Q: What does rigid-ion Morse (force field) give for tetragonal BaTiO₃ (uniaxially strained by +1.2% along [001]) (remark: doubtful; without LO-TO splitting)?
A: The highest optical phonon frequency at Γ is 644 cm-1.
Measurements on unstrained BaTiO3 (P4mm) find a highest zone-centre phonon of 515 cm⁻¹ (single crystal, Raman).

Task: estimate the DFT-PBEsol result for cubic perovskite RbMnF₃ (+2% biaxial strain parallel to (001), zero out-of-plane strain).
Answer: calculated bandgap energy 2.58 eV